Task: estimate the r²SCAN result for Al$_3$In$_2$Sc$_2$N$_7$ (Cm) (uniaxial strain ε = -1.6% along [010]).
Answer: CBM effective mass 0.87 m_e

Task: estimate the r²SCAN result for IrMgRbCl$_6$ (P312).
Answer: calculated band gap 2.57 eV

Q: What does r²SCAN+rVV10 give for WCo$_5$Si$_4$ (P4/mmm)?
A: The formation energy per atom is -0.33 eV atom⁻¹.

Task: estimate the r²SCAN result for NbAs$_2$ (C2/m) (starting from the C2 structure).
Answer: ρ 7.387 g/cm3, mean distance to the closest neighbouring atom 2.609 Å, unit-cell edge length a 9.371 Å, b 3.415 Å, cell length c 7.836 Å and lattice parameter β (conventional cell) 119.5 deg
In experiments on it, the density is 7.41 g/cm³ (monoclinic) and a = 9.356, b = 3.383, c = 7.797 Å (powder X-ray diffraction, on the paper's own axes).

Task: estimate the PBEsol result for TaSrSbO$_6$ (P312).
Answer: minimum optical phonon frequency ω$_{min}$ at the Γ point (imaginary modes negative) 86.58 cm-1

Task: estimate the rSCAN result for alpha-Mg$_2$C$_3$ (ε$_{biax}$ = +2% in the (001) plane, all other strains zero).
Answer: strain energy 7.220 meV per atom and average in-plane stress (tensile positive) 4.855 GPa

Q: What does rSCAN give for Mg2SnO3 (P2/m) (remark: doubtful: it includes the strain energy of another functional's geometry)?
A: The formation energy per atom is -2.05 eV atom⁻¹.

Q: What does r²SCAN give for WCaF$_6$ (Fm$\bar{3}$m) (remark: doubtful: two programs disagree under PBEsol)?
A: The mean distance to the closest neighbouring atom is 2.005 Å and the W-site bond length averaged over the 6 nearest neighbours is 1.971 Å.

Q: What does HSE06 give for Ti2Co3NiAl10 (Amm2)?
A: The atomic volume is 13.5 Å3/atom.

Task: estimate the PBEsol result for Al$_2$Ni$_2$PtCu (Amm2) (uniaxial strain ε = -0.8% along [001]).
Answer: near-Fermi-level density of states (DOS, window half-width ≈ 0.2 eV) 0.431 states/eV per atom, strain energy 0.307 meV per atom and σ$_{uniaxial}$ (tensile > 0) -1.129 GPa

Task: estimate the RS-DDH result for C$_2$N$_2$ (Pbca) (under 1 GPa pressure).
Answer: calculated band gap 8.01 eV

Task: estimate the HSE06+D3 result for ZrS3 (P21/m).
Answer: unit-cell edge length a 5.123 Å, b 3.620 Å, cell length c 9.163 Å, ρ 3.687 g/cm3, mean distance to the closest neighbouring atom 2.321 Å and lattice parameter β (conventional cell) 96.70 deg
As measured, ZrS3 (P21/m) has a = 5.111, b = 3.618, c = 8.973 Å (powder XRD at room temperature, on the paper's own axes) and a density of 3.66 g/cm³ (monoclinic, 298 K).

Task: estimate the HSE06+D3(BJ) result for C$_3$HITe$_3$ (P2$_1$/c) (under 4 GPa pressure).
Answer: calculated min. direct gap 1.418 eV

Task: estimate the LDA (VWN) result for CaCuBi (F-43m).
Answer: near-Fermi-level density of states (DOS, window half-width ≈ 0.2 eV) 0.074 states/eV per atom

Task: estimate the PET-OMat-S (machine-learned potential) result for IrLaGe$_2$ (Cmcm) (remark: without LO-TO splitting).
Answer: top zone-centre optical mode 231 cm-1

Q: What does r²SCAN give for W3Pd2 (I4/mmm)?
A: The atomic volume is 15.3 Å3/atom.

Task: estimate the HISS result for Ca2Pb4Se3S3 (P2/m).
Answer: calculated min. direct gap 1.720 eV and directionally averaged hole effective mass (harmonic mean) 0.243 m_e

Task: estimate the r²SCAN+rVV10 result for ordered Hf$_{0.75}$Ti$_{0.25}$S$_{1.5}$Se$_{0.5}$ (C2/m).
Answer: Ti-site bond length averaged over the 6 nearest neighbours 2.464 Å

Q: What does r²SCAN+D3(BJ) give for Te$_3$Se$_4$ (C2/m) (under 1.5 GPa pressure)?
A: The near-Fermi-level density of states (DOS, window half-width ≈ 0.2 eV) is 0.111 states/eV per atom.

Q: What does r²SCAN give for Mo$_3$Se$_2$S$_2$ (C2/m)?
A: The atomic volume is 17.7 Å3/atom.

Task: estimate the HISS result for C$_6$H$_{12}$N$_2$O$_8$ (P$\bar{1}$) (under 2 GPa pressure).
Answer: calculated min. direct gap 6.578 eV

Q: What does rVV10 give for MnNiO$_2$F$_2$ (Cmmm) (remark: not the ground state)?
A: The magnetization M is 0.83 μB per atom.

Task: estimate the PBEsol result for Mn$_3$MoHf$_2$ (R$\bar{3}$m).
Answer: polycrystalline shear wave velocity 2.431 km/s and Debye temperature derived from elastic moduli 332.2 K

Task: estimate the PBEsol result for VB (I4$_1$/amd) (under 10 GPa pressure).
Answer: atomic volume 8.6 Å3/atom
As measured, VB (Cmcm) at ambient pressure has a volume of 9.43 Å³/atom (diffraction).

Q: What does SevenNet-l3i5 (machine-learned potential) give for Ta5W4Al (P4/mmm) (remark: without LO-TO splitting)?
A: The top zone-centre optical mode is 336 cm-1.

Task: estimate the HSE06+BSE result for Ga$_4$CaO$_7$ (C2/c) (+4.5% shear, axes [100] and [010]).
Answer: refractive index n at 589 nm with electron-hole interaction 1.879

Task: estimate the HSE06 result for Al$_2$CaS$_4$ (I422) (uniaxial strain ε = +1.6% along [100]).
Answer: calculated min. direct gap 4.785 eV
Experimentally, Al2CaS4 (Fddd) has an optical gap of 4.83 eV (at 13 K, by optical absorption, on a single crystal).

Q: What does WC give for Pb$_2$SrTe$_3$ (P$\bar{3}$m1)?
A: The onset of the high-absorption region (α ≥ 10/μm) is 1.801 eV, the spectral reflectance at 589 nm is 52.00 %, the index of refraction n for 589 nm light is 5.787, the optical extinction coefficient at a wavelength of 589 nm is 1.472, the index of refraction n for 193 nm light is 1.174 and the optical extinction coefficient at a wavelength of 193 nm is 1.385.

Q: What does MACE-MPA-0 (machine-learned potential) give for Sc8ZrN6 (R-3)?
A: The bulk modulus K is 123 GPa.

Task: estimate the DD-PBE0 result for Ca3HfTiO7 (I4mm) (at 16 GPa).
Answer: calculated band gap 3.77 eV

Q: What does r²SCAN+rVV10 give for CuPb$_4$Se$_2$Te$_3$ (I4mm)?
A: The formation energy per atom is -0.34 eV atom⁻¹.

Q: What does HSE06 give for SrB$_6$ (Pm$\bar{3}$m)?
A: The calculated band gap is 0.41 eV.
Measurements on SrB6 (Pm-3m) find a band gap of 1.0 eV (cubic hexaboride (CaB6 type), 20 K, ARPES).